First-principles data

vdW-DF-C09 predicts that Mn3CuAu2Sn2 in Amm2 (-1% uniaxial strain along [100]) has a magnetization M of 1.17 μ_B/atom.
GGA-PBEsol predicts that perovskite KZnF3 in Pm-3m has a V/N of 13.4 A^3/atom. Experiment gives KZnF3 (Pm-3m) a volume of 13.29 Å³/atom (diffraction).
PBE+U predicts that Ag5CoO4 in Pmn2_1 has a ΔE_f of -0.46 eV per atom.
MACE-MPA-0 (machine-learned potential) predicts that TaNbSe5 in Pmm2 has a V/N of 26.9 A^3/atom.
GGA-PBEsol gives InGa2Al2Sb5 in R3m (+3.6% shear strain between [11-20] and [1-100]) (remark: doubtful: the gap is so narrow that the bands may be crossed or inverted) a calculated E_gap of 0.04 eV.
PBE+D3(BJ) gives 2H β-gallium(II) selenide (+1.6% biaxial strain in the (0001) plane) a V/N of 25.0 A^3/atom. When unstrained GaSe (P63/mmc) is measured, the volume is 24.13 Å³/atom (diffraction).
SevenNet-l3i5 (machine-learned potential) predicts that TiSi3O8 in P3m1 (+1.5% biaxial strain in the (10-10) plane) has a V/N of 19.3 A^3/atom.
GGA-PBEsol predicts that Cu2IrAg in C2/m has a mean Cu-site bond distance (CN = 12) of 2.682 Å.
HSE06@PBE predicts that InGa3Se4 in P3m1 has a calculated E_gap of 1.29 eV.
GGA-PBEsol gives orthorhombic lanthanum dititanate in Cmc2_1 a ΔE_f of -3.46 eV per atom.
GGA-PBE gives HfZrSi2O8 in I-4m2 (+1.6% biaxial strain in the (001) plane) (remark: doubtful) an average electron effective mass of 2.48 m₀.
GGA-PBEsol predicts that zinc germanium nitride in R3m has a lattice parameter a of 3.186 Å, a lattice constant c of 15.76 Å, a density ρ of 5.968 g cm⁻³, an average nearest-neighbour interatomic distance of 1.880 Å, a minimum first-shell distance around Zn of 1.955 Å and a first-shell Zn bond distance (max.) of 2.078 Å.